Calculated properties

With r²SCAN+rVV10, we obtain for CaPdF4 (I4/mcm) a formation enthalpy of -2.85 eV per atom.

Calculations on Cs₂LiIr(CN)₆ (Fm-3m) (gap: HSE06, wavelength: 589, thickness: 500) with r²SCAN+rVV10 with independent particles and HSE06's gap yield an independent-particle electronic dielectric constant of 2.92.

With DFT-r2SCAN, we obtain for cubic perovskite KNbO₃ a volume per atom of 12.8 Å^3/atom. When KNbO3 (P4mm) is measured, the volume is 12.98 Å³/atom (diffraction).

With DFT-r2SCAN, we obtain for Cs₃InH₆ (cesium indium hydride) (Fm-3m) a volume per atom of 21.8 Å^3/atom.

With DFT-HSE06, we obtain for FeVF₆ (iron vanadium fluoride) (R-3) an electronic band gap at the HSE06 level of 2.30 eV.

Calculations on WC-type NbN (P-6m2) with derived from VASP (r²SCAN) and from the RPA on formation and cohesion (on r²SCAN's orbitals) yield a random-phase approximation energy of formation relative to the DFT value of 0.11 eV per atom.

With DFT-r2SCAN, we obtain for Cs₃Mn₂Fe₄As₆ (cesium manganese iron arsenide) (Fmmm) a ρ of 5.18 g/cm3, an energy above the convex hull of competing phases of 5 meV atom⁻¹, an E_coh of 3.45 eV per atom and a DOS(EF) of 0.16 per eV per atom.

With DFT-r2SCAN, we obtain for BaRh₂As₂ (barium rhodium arsenide) (P3₂21) a ρ of 7.56 g/cm3, an energy above the convex hull of competing phases of 53 meV atom⁻¹ and an E_coh of 4.62 eV per atom.